DFT results

ZrNH (F-43m), (110) slab, slab thickness = 5.3 Å by HSE06 -> ionization potential 5.08 eV
MnCuGa (P-62m), (10-10) slab, slab thickness = 20.1 Å by GGA-PBEsol -> net magnetization 1.04 μB/atom
Nb5AlSn2 (I4/mcm) by r2SCAN+SOC -> near-Fermi-level density of states (DOS, window half-width ≈ 0.4 eV) 0.591 states/eV per atom
ScHf2Pt2 (P4/mbm), neutral hafnium on the scandium site, 30-atom host supercell, chemical potentials taken from the elemental phases by LDA (remark: doubtful: it includes the strain energy of another functional's geometry) -> E_form 0.33 eV
iron(III) selenide (R-3c) by PBEsol+DMFT -> largest long-lived d-shell local moment in the paramagnetic state 0.346 Bohr magnetons, maximum short-time (τ = 0) d-shell moment 1.685 Bohr magnetons, m*/m_band 1.450
LaYRhCu (F-43m), (110) slab, slab thickness = 4.9 Å by PET-OMAD-S (machine-learned potential) -> surface energy γ 0.74 J/m^2
tribarium tungstate (C2/m), (010) slab, slab thickness = 9.1 Å by HSE12 -> calculated lowest direct band-gap energy E_dir 3.745 eV
TaAgS2 (P63/mmc), (10-10) slab, slab thickness = 5.7 Å by HSE06 -> calculated E_gap 0.00 eV
Au5Ag4Zn4 (I4/m) by GGA-PBEsol (remark: without LO-TO splitting) -> ω_max(Γ) 175 cm⁻¹
Cs2Sb2Al2O7 (P-3m1), barium dopant on a cesium site, 1 out of 6 by LDA (remark: doubtful: it includes the strain energy of another functional's geometry) -> substitution energy -0.62 eV
alpha-silicon nitride (P31c), tin dopant on a silicon site (site 2 of 2), 1 out of 12 by HSE06 -> calculated maximum gap around the Fermi energy 5.378 eV, calculated E_LUMO − E_HOMO 5.378 eV; vs measured: undoped Si3N4 (P31c): optical gap = 5.6 eV (powder, diffuse reflectance edge)
In2AlSb3 (Cmc21), (010) slab, slab thickness = 9.1 Å by GGA-PBEsol -> surface energy γ 0.41 J/m^2
C15 ScIr2 (Fd-3m), Y substituting for Sc, 1 in 8 by r²SCAN -> substitution energy -0.19 eV
ZrPtGe (P63mc), gallium dopant on a germanium site, 1 out of 12 by HSE06 -> near-Fermi-level density of states (DOS, window half-width ≈ 0.4 eV) 0.093 states/eV per atom
ZrV3Mo2N6 (P3m1), neutral interstitial carbon atom, 48-atom host supercell by TM -> near-Fermi-level density of states (DOS, window half-width ≈ 0.4 eV) 0.485 states/eV per atom
ZrTi3Ni4In2Sb2 (C2) by HSEsol (remark: doubtful) -> electron effective mass 0.46 m_e
Ag5CuAu2 (Pmm2) by MACE-MPA-0 (machine-learned potential) -> modulus of rigidity (Hill average) 26.22 GPa, E_Hill 72.02 GPa, ω_max(Γ) of the simulation cell 166.8 cm⁻¹, formation energy referenced to the Pmm2 phases of Ag5Cu3 and Ag5Au3 -0.118 meV/atom, νH 0.373, polycrystalline longitudinal sound velocity 3.297 km/s
monocalcium aluminate (P21/m) by GGA-PBEsol -> median of the energy distribution of optical transitions 11.38 eV
Sn2CdSeTe2 (C2) by HSE03 -> calculated E_gap 0.00 eV
ZrPt2S3Se3 (P3m1), tellurium dopant on a selenium site (site 2 of 3), 1 out of 12 by rVV10 -> near-Fermi-level density of states (DOS, window half-width ≈ 0.4 eV) 0.142 states/eV per atom
Al4Zr2C5 (C2/m), In substituting for Al (site 1 of 2), 1 in 12 by r²SCAN -> near-Fermi-level density of states (DOS, window half-width ≈ 0.4 eV) 0.152 states/eV per atom
HfZr2S2TeSe3 (Cm) by rVV10 -> cell volume per atom 26.1 Å3/atom
TaPt8 (I4/mmm), (110) slab, slab thickness = 17.7 Å by WC -> near-Fermi-level density of states (DOS, window half-width ≈ 0.2 eV) 0.961 states/eV per atom
RbAu2PSe4 (I222), (010) slab, slab thickness = 12.0 Å by HSE06 -> calculated lowest direct band-gap energy E_dir 2.683 eV
AgCu2PS4 (Pmn21), palladium dopant on a copper site, dopant: Pd, 25% by PBEsol+DMFT -> largest long-lived d-shell local moment in the paramagnetic state 0.106 Bohr magnetons, maximum short-time (τ = 0) d-shell moment 0.572 Bohr magnetons
Pd2Cu7 (P-31m), (11-20) surface, 4.5 Å film by r2SCAN+SOC (remark: doubtful: it includes the strain energy of another functional's geometry) -> surface energy γ 1.71 J/m^2
NbWMo14 (P4/mmm), neutral interstitial hydrogen atom, 32-atom host supercell by WC -> near-Fermi-level density of states (DOS, window half-width ≈ 0.4 eV) 0.620 states/eV per atom
stibnite Sb2S3 (Pnma), Pd substituting for Sb (3-fold site), 1 in 16 by rVV10 (remark: doubtful: the moment doesn't fit the electron count, so bands are partly filled on this k-mesh) -> total spin moment ms of the cell 0.725 Bohr magnetons, maximum spin magnetic moment on a single atom 0.086 Bohr magnetons
Ga2Al3N4P (R3m), neutral nitrogen vacancy (site 2 of 4), 30-atom host supercell by r²SCAN -> near-Fermi-level density of states (DOS, window half-width ≈ 0.4 eV) 0.130 states/eV per atom
CaSc2Pt3 (P4/mmm) by r2SCAN+SOC -> near-Fermi-level density of states (DOS, window half-width ≈ 0.4 eV) 0.484 states/eV per atom
VCo3Ga2 (P4/mmm), (110) slab, slab thickness = 7.6 Å by rev-vdW-DF2 -> E_vac − EF 4.81 eV
Pt2Al3 (P-3m1), silicon dopant on a platinum site, 1 out of 18 by GGA-PBEsol (remark: doubtful) -> substitution energy 3.23 eV